First-principles data

| Compound | Symmetry | Case | lab value | Method | Result |
|---|---|---|---|---|---|
| Ta2NbVC3 | Cm | lattice parameters set to Ta2HfVC3 values | - | DFT (LDA) | average DOS within approximately ±0.2 eV of the Fermi level 0.466 states/eV per atom |
| TiPo | P63/mmc | - | - | rev-vdW-DF2 | minimum optical phonon frequency ω_min at the Γ point (imaginary modes negative) 69.88 1/cm |
| orthorhombic BeSiN2 | Pna21 | -1.5% biaxial strain in the (010) plane | unstrained BeSiN2 (Pna21): volume 8.36 Å³/atom (diffraction) | DFT (r2SCAN) | cell volume per atom 8.2 Å3/atom |
| Rb3MnFe2F9 | P4/mmm | - | - | PBE+U | maximum atom-resolved spin moment 4.680 μB |